DFT results

HSE06@PBE predicts that the (110) surface of BaSrF2Cl2 in Imma (8.6 Å film) has a calculated bandgap energy of 6.39 eV.

PBE+D3 gives the GaAlAsSb (11-20) surface in P3m1 (film thickness 4.2 Å) a calculated bandgap energy of 1.65 eV.

GGA-PBE predicts that the YAlSi (110) surface in Cmcm (film thickness 14.9 Å) has a calculated bandgap energy of 0.00 eV.

HSE06 hybrid DFT gives a two-dimensional structure of 2H-WSSe (number of layers: 1) a calculated bandgap energy of 2.41 eV. In the lab, WSSe (P3m1) shows an optical gap of 1.84 eV (film, 1 layer, photoluminescence band centre).